DFT results

Calculations on Hf3N4 (space group I-43d) with PET-OMat-S (machine-learned potential) yield a volume of 15.5 Å³ per atom.
With DFT-PBE, we obtain for Ag8SeS3 (space group Pm-3m) a volume of 20.7 Å³ per atom.
Experimentally, InN (P63mc) has a volume of 15.39 Å³/atom (diffraction). Calculations on B1 InN with DFT-PBE yield a volume of 13.0 Å³ per atom.
With DFT-PBE, we obtain for BAlAsBi (space group P3m1) a volume of 22.5 Å³ per atom.
With DFT-PBE, we obtain for YAlN2 (space group R-3m) a volume of 11.6 Å³ per atom.
Calculations on NiCdCuAl (space group F-43m) with MACE-MPA-0 (machine-learned potential) yield a volume of 14.3 Å³ per atom.
Calculations on Al4P2AsSb (space group R3m) with MACE-MPA-0 (machine-learned potential) yield a volume of 23.2 Å³ per atom.
Calculations on W3MoSe7Te (space group P3m1) (+1% uniaxial strain along [1-100]) with GFN1-xTB (tight binding) yield a volume of 19.2 Å³ per atom.
Calculations on Ni4Cd3Ge3 (space group P2/m) (at p = 20 GPa) with PET-OMat-S (machine-learned potential) yield a volume of 14.0 Å³ per atom.
Calculations on Hf3ZrN2 (space group Amm2) (-0.75% biaxial strain in the (100) plane) with SevenNet-l3i5 (machine-learned potential) yield a volume of 15.6 Å³ per atom.
Experimentally, TiCu (P4/mmm) has a volume of 14.08 Å³/atom (diffraction). Calculations on TiCu (space group Amm2) with PET-OMAD-S (machine-learned potential) yield a volume of 13.9 Å³ per atom.
In experiments on PbTiO3 (P4mm), the volume is 12.68 Å³/atom (298 K, diffraction). With DFT-PBEsol, we obtain for PbTiO3 (space group Amm2) a volume of 12.3 Å³ per atom.
Calculations on Ag4CuNiSn2 (space group P-4m2) with DFT-PBEsol yield a volume of 16.4 Å³ per atom.
With MACE-MPA-0+D3(BJ) (machine-learned potential), we obtain for alpha-Rh2O3 (-1.5% equibiaxial strain in (10-10)) a volume of 10.6 Å³ per atom.
When unstrained K3Au3Sb2 (R-3m) is measured, the volume is 29.83 Å³/atom (diffraction). Calculations on K3Au3Sb2 (space group R-3m) (uniaxially strained by +1.5% along [0001]) with DFT-PBE yield a volume of 32.1 Å³ per atom.
With CHGNet 0.3.0 (machine-learned potential), we obtain for TiPtAl2 (space group Fm-3m) (at p = 4.5 GPa) a volume of 14.5 Å³ per atom.